First-principles data

Q: What does HSE06@PBE give for orthorhombic tridymite (SiO$_2$) in #20 (uniaxially strained by -2.4% along [100])?
A: The theoretical lowest direct band-gap energy E$_{dir}$ is 7.402 eV.
When unstrained SiO2 (P42/mnm) is measured, the optical gap is 8.75 eV (single crystal, 290 K, optical absorption threshold).

Task: estimate the PET-MAD-S 1.6 (machine-learned potential) result for covellite CuS in #194.
Answer: volume 17 Å³ per atom
When CuS (P63/mmc) is measured, the volume is 17.01 Å³/atom (diffraction).

Q: What does RPBE give for Na$_2$LiNi$_3$O$_6$ in #2 (-1.5% biaxial strain parallel to (010))?
A: The near-Fermi-level density of states (DOS, window half-width ≈ 0.4 eV) is 0.321 states/eV per atom, the DOS spin polarization near E$_F$ is 86.42 % and the maximum spin magnetic moment on a single atom is 0.774 Bohr magnetons.

Task: estimate the DFT-PBEsol result for MgCu2SnSe4 in C2/m.
Answer: theoretical bandgap 0.0 eV

Q: What does HSE06@PBE give for In$_4$Al$_4$As$_7$Sb in #6?
A: The theoretical lowest direct band-gap energy E$_{dir}$ is 0.911 eV.

Q: What does PBE+D3(BJ) give for AuTe2I in Pmma (-1.5% biaxial strain in the (010) plane) (remark: doubtful)?
A: The near-Fermi-level density of states (DOS, window half-width ≈ 0.2 eV) is 0.119 states/eV per atom.

Q: What does DFT (LDA) give for Zn$_2$SeTe in #38?
A: The near-Fermi-level density of states (DOS, window half-width ≈ 0.2 eV) is 0.267 states/eV per atom and the average Fermi velocity is 4.876 10⁵ m/s.

Q: What does DFT-PBE give for Na$_2$BaMgP$_2$O$_8$ in #147 (-0.75% biaxial strain parallel to (0001))?
A: The strain energy E$_s$ is 1.004 meV atom⁻¹ and the average in-plane stress (tensile positive) is -1.454 GPa.

Q: What does DFT (LDA) give for CdZnO$_2$ in #156 (+2.25% biaxial strain parallel to (0001))?
A: The theoretical bandgap is 0.0 eV.

Task: estimate the DFT-PBE result for MgCdTe$_2$ in #160 (remark: doubtful).
Answer: low-frequency dielectric constant 10

Task: estimate the DFT-PBE result for NaO in #71 (-1.2% biaxial strain parallel to (010)).
Answer: volume 13 Å³ per atom
Experiment gives unstrained NaO (P-62m) a volume of 12.48 Å³/atom (diffraction).

Q: What does DFT-r2SCAN give for In$_4$Sb$_3$I$_3$ in #10?
A: The density of states at the Fermi level is 0.304 states/eV per atom.